Computed values

When O6Si2Sn [C2] is calculated with DFT-PBEsol, the average volume per atom is 14 Å3/atom.
When zirconium tetrachloride [P2/c] (+1.2% axial strain in the [100] direction) is calculated with PET-MAD-S 1.6+D3(BJ) (machine-learned potential), the average volume per atom is 28 Å3/atom. In experiments on unstrained ZrCl4 (P2/c), the volume is 27.82 Å³/atom (diffraction).